Computed values

Formula	Space group	Case	Functional	Remark	Result	measured
dissociation step AlH(N(CH₃)₃)(ad) → AlH(ad) + N(CH₃)₃(ad) on the Ru(0001) slab	-	-	r2SCAN+rVV10//rev-vdW-DF2	the same calculation in rev-vdW-DF2 missed its lab check	transition-state energy relative to the adsorbed reactant 1.41 eV	-
Si2N2O	Cmc21	Al on Si's site, net spin 1 μB at charge 0 and 0 μB at charge -1	DFT (r2SCAN)	such values missed their lab check	accepting-mode phonon energy ħΩ for charge state 0, along the 0/-1 configuration coordinate 40 meV; reorganization energy in charge state -1, from the optimized geometry of charge state 0 0.40 eV; Huang–Rhys S of the final charge state -1 after a vertical transition at the geometry of charge state 0 4.7; accepting-mode phonon energy ħΩ for charge state -1, along the 0/-1 configuration coordinate 53 meV; 0 K emission peak width (FWHM) for capture of a CBM electron by the 0 charge state 0.48 eV	-
Mg-doped tetragonal (P42/nmc) Hf₀.₅Zr₀.₅O₂ with Mg on 3.12% of cation sites and compensating vacancies on 1.56% of O sites	-	clamped to the polar phase's (111) plane at +3% biaxial strain, in its own lowest orientation, one quasi-random Zr16Hf15MgO63 cell	r2SCAN+rVV10	the tetragonal cell is distorted, and is tetragonal only on average	volume per cation 34.08 Å3; σ∥ (mean in-plane stress, tensile positive) 4.2 GPa	-
step Cu(CH₃C(O)CHC(CH₂)O)* → Cu* + CH₃C(O)CHC(CH₂)O* on the Al-terminated θ-CuAl₂(001) surface	-	-	RPBE//rev-vdW-DF2	-	transition-state energy relative to the adsorbed reactant 0.16 eV	-
bare CoSi₂(111) slab whose topmost trilayer is Si–Co–Si	-	Cl atom (bonded to Ta; Cl-Ta 2.28 Å; one of 2 alike) of intact adsorbed TaCl5, coverage 0.91 per nm²	RPBE ΔSCF on r2SCAN+rVV10 geometries	its lab check passed, but had no case like this; at best metastable, as a reacted form is lower	Cl 2p3/2 core-electron binding energy (CEBE) from EF on a scale anchored to one measured line 198.48 eV	-
adsorbed molybdenum cluster of 5 atoms on single-layer WSe₂	-	lowest flat-lying form	r2SCAN+rVV10	-	shortest Mo-Mo bond length in the cluster 2.06 Å; d_min(Se_surf) 2.54 Å; Q_Bader of the cluster 0.86 e; total Hirshfeld spin moment of the cluster 0.0 μB; cluster–substrate binding energy excluding the relaxation of the detached cluster (positive = bound) 3.67 eV	-
gas-phase dissociative ionization e⁻ + MgEt(NH2) → Mg(NH2)⁺ + C2H5 + 2 e⁻	-	-	CCSD(T)//ωB97X-D3(BJ)	not checked against measurements	0 K thermochemical limit for the reaction 9.53 eV	-
clean amorphous InGaZnO₄	-	surface In atom (bonded to 4 O, and to Cl of the adsorbate; 1.2 Å below the adsorbate-free surface's top heavy atom) beside intact adsorbed HfCl4, coverage 0.86 per nm²	HSE06 ΔSCF on r2SCAN+rVV10 geometries	its lab check passed, but had no case like this; one small patch, and a learned potential made the glass	In 3d5/2 CLS relative to the substrate component 0.27 eV	-
LaNiIn₄	Cmcm	axes a < c < b	DFT (r2SCAN)	-	cell parameter a 4.500 Å; b-axis length 16.950 Å; unit-cell parameter c 7.237 Å	a = 4.482, b = 16.895, c = 7.221 Å (diffraction, on the paper's own axes)
Cu	Fm-3m	N_i–N_i defect pair, 108-site supercell, 3.71 Å apart, sharing 1 host neighbour, each N beside 6 Cu	DFT (r2SCAN)	not checked against measurements	binding energy Eb (positive values indicate an attractive interaction) 0.150 eV	-
loss of one Cl atom from adsorbed SiClI₂ to the surface, forming SiI₂* and Cl*, on Si-terminated MoSi₂(112) in the tetragonal phase	-	-	harmonic transition-state theory on RPBE//rev-vdW-DF2	a pose with a barely broken bond is lower; the saddle is mainly another motion than the bond's breaking	log10 of the site-normalized backward rate constant in s⁻¹ at unit coverages, 300 °C 5.1	-
Br₂ adsorbed on the clean anatase TiO₂(101) surface	-	coverage 0.86 per nm², intact	ωB97M-V//r2SCAN+rVV10	not checked against measurements	electronic adsorption energy ΔE_ads, exothermic negative -0.51 eV	-
perovskite SrTiO3 with 1 Al for Ti and 1 Ta for Ti in 8 formula units	-	lowest arrangement found, stress-free, space group Pm, pseudocubic axes a ≤ b ≤ c, single domain at 0 K and fixed strain	DFT (LDA)	the same calculation in r2SCAN+rVV10 missed its lab check; the cell is polar, so this may be a frozen ferroelectric's response; omits the quantum motion that keeps real SrTiO3 non-polar	differential permittivity along c averaged over fields from −1 to +1 MV/cm 126; P_ind along c (E = 1 MV/cm) 11.03 μC cm⁻²; energy-storage density W at E = 1 MV/cm (E ∥ c) 4.61 J/cm³	-
gaseous BBr3(PMe3)⁺	-	doublet, cation of: tribromo(trimethylphosphine)boron	ωB97X-D3(BJ)	-	widest Br–B–P angle 112 deg	-
one Hf atom filling a monovacancy 4.5 Å beneath the Ti(0001) surface	-	-	RPBE on rescaled rev-vdW-DF2 geometries	the same calculation in rev-vdW-DF2 missed its lab check on pure metals; magnetic, but relaxed without spin	substitution energy of Hf for Ti relative to bulk Hf and bulk Ti 0.13 eV	-
amorphous In-Ga-O with In:Ga = 1:1	-	Ga atom (bonded to 5 O; 3.53 Å from the defect) at interstitial H (charge -1; as H on metal; nearest metals In at 1.9 Å, In at 2.0 Å, Ga at 2.6 Å, In at 2.9 Å and Ga at 3.4 Å)	DFT (r2SCAN)	such values missed their lab check; a learned potential made the glass; usually not the lowest form at this charge; includes a lasting rearrangement of the glass	gallium-71 quadrupolar coupling C_Q -19.0 MHz; asymmetry ηQ of the quadrupole coupling tensor 0.33	-
Si	-	Zn at a substitutional site (Zn_Si), net spin 2 μB at charge 0 and 1 μB at charge -1	DFT (r2SCAN)	the spin is unsure; such values missed their lab check	reorganization energy in charge state 0, from the optimized geometry of charge state -1 0.04 eV; Huang–Rhys S of the final charge state 0 after a vertical transition at the geometry of charge state -1 1.9; accepting-mode phonon energy ħΩ for charge state 0, along the 0/-1 configuration coordinate 20 meV; reorganization energy in charge state -1, from the optimized geometry of charge state 0 0.04 eV; Huang–Rhys S of the final charge state -1 after a vertical transition at the geometry of charge state 0 1.9; accepting-mode phonon energy ħΩ for charge state -1, along the 0/-1 configuration coordinate 22 meV	-
Ir(111) (clean surface)	-	C atom (bonded to H, 2 C and Ru; one of 7 alike) of intact adsorbed Ru(EtCp)2, coverage 0.98 per nm²	r2SCAN ΔSCF on r2SCAN+rVV10 geometries	not checked against measurements; partly dissociated, with a bond stretched by over 18%; at best metastable, as a reacted form is lower	C 1s BE shift from Ru(EtCp)2 vapor (reference atom: C bonded to H, 2 C and Ru, with heavy neighbors at 1.43, 1.43 and 2.18 Å), with the work function of the surface before adsorption added 0.35 eV; initial-state part of the C 1s shift (relative to C bonded to H, 2 C and Ru in gaseous Ru(EtCp)2, 1.43, 1.43 and 2.18 Å from its heavy neighbours, after adding the adsorbate-free surface's work function) 2.24 eV; final-state (screening) part of the C 1s shift (relative to C bonded to H, 2 C and Ru in gaseous Ru(EtCp)2, 1.43, 1.43 and 2.18 Å from its heavy neighbours, after adding the adsorbate-free surface's work function) -1.89 eV	-
shorted FeCAP made of (001)-oriented Pca21 Hf₀.₅Zr₀.₅O₂ and Ir(110) electrodes	-	8 cation planes thick, ordered alloy, fcc Ir strained to fit the film, abrupt single-domain model, polarization counted from cubic fluorite	TASK on r2SCAN+rVV10 geometries	not checked against measurements	out-of-plane internal field E_int in the film (positive if parallel to the polarization) 0.7 MV/cm	-
ZrB₂	P6/mmm	glide on (01-11) with slip vector 1/3[11-2-3], between atomic planes 1.45 Å apart	PBEsol on r2SCAN geometries	not checked against measurements	unstable stacking fault energy γ_usf with relaxation only normal to the slip plane 4474 mJ/m²	-
Ge	Fd-3m	-	DFT (r2SCAN)	-	cell parameter a 5.681 Å	-
dissociation of cyclo[CH(SiH₃)CHCHCHCH]* into cyclo[CH(SiH₂)CHCHCHCH]* and H* on Si-terminated C54-TiSi₂(111)	-	-	rev-vdW-DF2	not checked against measurements	ΔE_rxn (species adsorbed separately) -0.33 eV	-
H-covered Si₀.₇₅Ge₀.₂₅(001)-(2×1) under −1.0% epitaxial strain, commensurate with Si	-	reaction H(g) + H* → H2(g) (abstraction by a radical) at a surface Si atom, 2.36 nm² cell	rev-vdW-DF2//r2SCAN+rVV10	not checked against measurements; one random arrangement of the alloy	energy of reaction between isolated reactants and isolated products -1.28 eV; pre-desorption reaction energy, from separated reactants to adsorbed products -1.32 eV; ΔE_des of the gaseous product 0.04 eV	-
surface reaction CH₃(a) → CH₂(a) + H(a) on Mo(110) with CH₃ preadsorbed at 5.3 nm⁻²	-	1.12 nm² cell	rev-vdW-DF2	this method missed its lab check on clean surfaces' barriers	transition-state energy relative to the adsorbed reactant 0.51 eV; difference in gas-referenced transition-state energy between the covered and clean surfaces (covered − clean) 0.61 eV	-
YRhGe	Pnma	r2SCAN structure, axes b < a < c	r2SCAN + spin-orbit coupling	-	specific Sharvin conductance, (111) plane 0.357 ×10¹⁵ S/m²	-
La₃Pd₄Si₄	Immm	r2SCAN structure, axes a < b < c	PBEsol + Boltzmann transport with a constant mean free path	the same calculation in r2SCAN missed its lab check; so anisotropic that a polycrystal's value can lie far from the mean	Hall carrier density at 295 K from the absolute value of the average Hall coefficient 5.19 ×10²² cm⁻³; Hall mobility per nanometre of carrier mean free path (T = 295 K) 0.746 cm²/Vs	-
dried amorphous SiO2, with strained, exposed Si and 1.4 free OH per nm²	-	intact adsorbed 1,2,4-triazole, coverage 0.69 per nm²	r2SCAN on r2SCAN+rVV10 geometries	one small patch, and a learned potential made the glass; the surface is metastable, as it has a lower form	adsorbate-induced VL shift vs. the surface before adsorption -1.21 eV	-
OH⁻-mediated Si–O bond scission in the SiO₂ model cluster Si(OH)₂F-OSiH₃ in water	-	no further explicit waters, etchant at 1 mol/L, associative path	ωB97M-V/SMD//B3LYP-D4	this method missed its lab check; with so few waters the separated reactants lie too high, so the etchant seems too reactive	Δ‡G at 25 °C (greatest increase from the reactants or any preceding local minimum) 53.4 kJ/mol; log10 of the reaction rate per bond in 1/s from the Eyring equation at 25 °C with 1 M etchant 3.4	-
Al₅Mo	R-3c	0.2 at.% excess Mo	r2SCAN + dilute-defect thermodynamics	this method missed its lab check on diffusion in compounds; a lower path may exist	effective activation energy of Al interstitial diffusion along the c axis at 300 °C (formation + migration) 5.56 eV; effective activation energy of Mo interstitial diffusion along the c axis at 300 °C (formation + migration) 5.75 eV	-
surface reaction SiH₂N(C(CH₃)(NCH₃))(CH₃)(ads) → Me-amd(ads) + SiH₂(ads) on Ni(111)	-	Me-amd: N,N'-dimethylacetamidinate	r2SCAN+rVV10//rev-vdW-DF2	not checked against measurements	ΔE_rxn (species adsorbed separately) -0.04 eV	-
gas-phase reaction AlF3(py) → AlF3 + pyridine	-	py: pyridine	ωB97M-V//PBE0-D3(BJ)	this method missed its lab check	BDE at 298 K 179.0 kJ/mol; Gibbs free energy of reaction at 298 K and 1 bar 134 kJ/mol; Gibbs free energy of reaction at 500 K and 1 bar 102 kJ/mol; Gibbs free energy of reaction at 700 K and 1 bar 70 kJ/mol	-
monoclinic ZrO₂	-	C–vacancy defect pair (C_O–V_O), charge 0, on the O site with 3 Zr at 2.05 to 2.16 Å and the O site with 4 Zr at 2.15 to 2.27 Å, atom: O with 4 Zr at 2.05 to 2.31 Å, 4.1 Å from the defect	r2SCAN ΔSCF	such values missed their lab check	O 1s core-level shift relative to the same site in the perfect crystal 0.36 eV; O 1s core-level shift with respect to the site-averaged pristine bulk value 0.59 eV; initial-state component of the oxygen 1s XPS chemical shift, referenced to the same crystallographic site in the defect-free host 0.36 eV; screening contribution to the O 1s binding-energy shift with respect to the corresponding site in the pristine crystal 0.00 eV	-